AlN, (0001) biaxial strain, ε = -1% | DFT-PBEsol | C33 384.7 GPa | C44 107.9 GPa | strain energy Es 3.094 meV/atom | mean in-plane stress (negative in compression) -4.739 GPa | isotropic Poisson ratio (VRH) 0.260 | longitudinal sound speed in the polycrystalline material 10.65 km/s [measured: unstrained AlN (P63mc): C33 = 389 GPa, Poisson's ratio = 0.25 (ceramic, hot-pressed), longitudinal speed of sound = 10.4 km/s; unstrained AlN (wurtzite, P63mc): C44 = 124 GPa]
SiC in P3m1 | DFT-PBEsol | C33 501.5 GPa | C44 129.4 GPa | isotropic Poisson ratio (VRH) 0.180 | longitudinal sound speed in the polycrystalline material 11.76 km/s | polycrystalline transverse sound velocity 7.347 km/s | Debye temperature from elastic constants 1092 K [measured: SiC (3C, F-43m): Debye temperature = 1200 K (300 K); SiC (P63mc): Poisson's ratio = 0.17 (ceramic, X-ray elastic constant from (2.0.15) plane, sintered, textured, X-ray diffraction under bending), transverse speed of sound = 7.64 km/s (ceramic, pressureless sintered Enhanced Hexoloy, residual porosity, density 3.156 g/cm3, ultrasonic); SiC (phase not stated): longitudinal speed of sound = 11800 m/s (ceramic, 1.8% porosity)]
V₂WCN₂ in P3m1 | DFT-PBEsol | C33 909.2 GPa | C44 270.4 GPa | ħω_p (directional average) 2.072 eV | ħω_p,ab 2.365 eV | bare c-axis plasma frequency ωp,c 1.300 eV | directionally averaged resistivity–mean free path product 28.97 10⁻¹⁶ Ω m²
CaCN₂ in R3̄m | BLYP | C33 200.2 GPa | C44 10.31 GPa | isotropic Poisson ratio (VRH) 0.350
CdMgS₂ in P3m1 | DFT-PBEsol | C33 89.31 GPa | C44 15.28 GPa | isotropic Poisson ratio (VRH) 0.368 | longitudinal sound speed in the polycrystalline material 4.840 km/s | polycrystalline transverse sound velocity 2.209 km/s | Debye temperature from elastic constants 258.2 K
AlB2-type ZrB₂, at 10 GPa | DFT-PBEsol | C33 510.8 GPa | C44 296.8 GPa | isotropic Poisson ratio (VRH) 0.148 | longitudinal sound speed in the polycrystalline material 10.01 km/s | polycrystalline transverse sound velocity 6.431 km/s | Debye temperature from elastic constants 985.2 K [measured: ZrB2 (P6/mmm) at ambient pressure: C44 = 247.5 GPa (single crystal, 300 K), Poisson's ratio = 0.144 (298 K), Debye temperature = 585 K (calorimetric, low temperature, acoustic modes only convention, low-temperature heat capacity); ZrB2 (hexagonal, P6/mmm) at ambient pressure: C33 = 436 GPa]
SrGaSnH in P3m1 | DFT-PBEsol | C33 53.46 GPa | C44 32.76 GPa | isotropic Poisson ratio (VRH) 0.195 | longitudinal sound speed in the polycrystalline material 4.062 km/s | polycrystalline transverse sound velocity 2.501 km/s | Debye temperature from elastic constants 296.7 K
Pt2CuAl in P4/mmm | DFT-PBEsol | C33 283.7 GPa | C44 114.9 GPa | isotropic Poisson ratio (VRH) 0.315 | longitudinal sound speed in the polycrystalline material 4.889 km/s | polycrystalline transverse sound velocity 2.542 km/s | Debye temperature from elastic constants 355.1 K
rutile-type SiO₂ | DFT-PBEsol | C33 715.5 GPa | C44 239.4 GPa | highest Γ-point phonon frequency of the simulation cell 926.4 1/cm | isotropic Poisson ratio (VRH) 0.210 | longitudinal sound speed in the polycrystalline material 11.63 km/s | polycrystalline transverse sound velocity 7.043 km/s [measured: C33 = 776 GPa (stishovite (rutile structure), 298 K), C44 = 252 GPa (stishovite (rutile structure), 298 K), Poisson's ratio = 0.217 (stishovite, 298 K, isotropic aggregate average from single-crystal elastic constants), longitudinal speed of sound = 11.771 km/s (stishovite, single crystal, 298 K, Hill average from single-crystal constants, Brillouin scattering), transverse speed of sound = 7.16 km/s (stishovite, 300 K)]
TiTa₃Al₂C₂ in P3m1 | DFT (r2SCAN) | C33 336.1 GPa | C44 153.4 GPa | isotropic Poisson ratio (VRH) 0.222 | longitudinal sound speed in the polycrystalline material 6.136 km/s | polycrystalline transverse sound velocity 3.667 km/s | Debye temperature from elastic constants 499.7 K
In₂AlAs₃ in I4̄m2 | DFT-PBEsol | C33 85.42 GPa | C44 39.58 GPa | isotropic Poisson ratio (VRH) 0.287 | Vickers hardness (empirical model) 4.564 GPa | longitudinal sound speed in the polycrystalline material 4.468 km/s | polycrystalline transverse sound velocity 2.443 km/s
LiYS₂ in R3̄m | WC | C33 76.95 GPa | C44 27.29 GPa | isotropic Poisson ratio (VRH) 0.230 | longitudinal sound speed in the polycrystalline material 5.447 km/s | polycrystalline transverse sound velocity 3.227 km/s | Debye temperature from elastic constants 393.5 K
Sc2AlN3 in I4/mmm | DFT-PBEsol | C33 409.4 GPa | C44 182.9 GPa | isotropic Poisson ratio (VRH) 0.195 | longitudinal sound speed in the polycrystalline material 10.18 km/s | polycrystalline transverse sound velocity 6.266 km/s | Debye temperature from elastic constants 944.8 K
PbCdSe₂ in R3̄m | DFT-PBEsol | C33 86.50 GPa | C44 30.23 GPa | isotropic Poisson ratio (VRH) 0.325 | longitudinal sound speed in the polycrystalline material 3.486 km/s | polycrystalline transverse sound velocity 1.774 km/s | Debye temperature from elastic constants 201.7 K
AlBN2 in P-4m2 | DFT-PBEsol | C33 515.7 GPa | C44 212.2 GPa | isotropic Poisson ratio (VRH) 0.227 | Vickers hardness (empirical model) 26.92 GPa | longitudinal sound speed in the polycrystalline material 12.22 km/s | polycrystalline transverse sound velocity 7.256 km/s
LaIrSi3 in I4mm | DFT-PBEsol | C33 234.8 GPa | C44 75.10 GPa | isotropic Poisson ratio (VRH) 0.275 | longitudinal sound speed in the polycrystalline material 5.440 km/s | polycrystalline transverse sound velocity 3.033 km/s | Debye temperature from elastic constants 385.2 K [measured: Debye temperature = 385 K (calorimetric)]
CoCuAl₃ in P3m1 | DFT (r2SCAN) | C33 301.7 GPa | C44 91.02 GPa | ħω_p (directional average) 4.749 eV | ħω_p,ab 5.148 eV | bare c-axis plasma frequency ωp,c 3.830 eV | directionally averaged resistivity–mean free path product 15.50 10⁻¹⁶ Ω m²
cristobalite-type BAsO₄ in I4̄ | r2SCAN+rVV10 | C33 123.2 GPa | C44 57.08 GPa | isotropic Poisson ratio (VRH) 0.196 | longitudinal sound speed in the polycrystalline material 5.700 km/s | polycrystalline transverse sound velocity 3.504 km/s | Debye temperature from elastic constants 514.0 K
zircon-type HfSiO₄, at 3 GPa | DFT-PBEsol | C33 504.0 GPa | C44 112.7 GPa | isotropic Poisson ratio (VRH) 0.303 | longitudinal sound speed in the polycrystalline material 7.475 km/s | polycrystalline transverse sound velocity 3.977 km/s | Debye temperature from elastic constants 601.6 K
Au₂CuIn in P6̄m2 | DFT-PBEsol | C33 155.7 GPa | C44 26.03 GPa | ħω_p (directional average) 6.622 eV | ħω_p,ab 6.423 eV | bare c-axis plasma frequency ωp,c 7.003 eV | directionally averaged resistivity–mean free path product 12.76 10⁻¹⁶ Ω m²
NaYS₂ in R3̄m | DFT (LDA) | C33 74.08 GPa | C44 30.56 GPa | isotropic Poisson ratio (VRH) 0.233 | longitudinal sound speed in the polycrystalline material 5.387 km/s | polycrystalline transverse sound velocity 3.177 km/s | Debye temperature from elastic constants 378.2 K
HfSiC₂ in P3m1 | DFT-PBEsol | C33 235.5 GPa | C44 43.70 GPa | isotropic Poisson ratio (VRH) 0.340 | longitudinal sound speed in the polycrystalline material 5.858 km/s | polycrystalline transverse sound velocity 2.888 km/s | Debye temperature from elastic constants 410.1 K
CdZnTe₂ in P4̄m2 | DFT-PBEsol | C33 62.49 GPa | C44 24.36 GPa | isotropic Poisson ratio (VRH) 0.328 | longitudinal sound speed in the polycrystalline material 3.484 km/s | polycrystalline transverse sound velocity 1.763 km/s | Debye temperature from elastic constants 187.3 K
alpha-GeTe in R3m | DFT-PBEsol | C33 56.40 GPa | C44 41.11 GPa | isotropic Poisson ratio (VRH) 0.199 | longitudinal sound speed in the polycrystalline material 3.731 km/s | polycrystalline transverse sound velocity 2.288 km/s | Debye temperature from elastic constants 253.2 K [measured: Poisson's ratio = 0.27 (resonant ultrasound spectroscopy at room temperature), longitudinal speed of sound = 3437 m/s, transverse speed of sound = 1.8 km/s (polycrystal, resonant ultrasound spectroscopy), Debye temperature = 166 K (calorimetric, low-temperature limit)]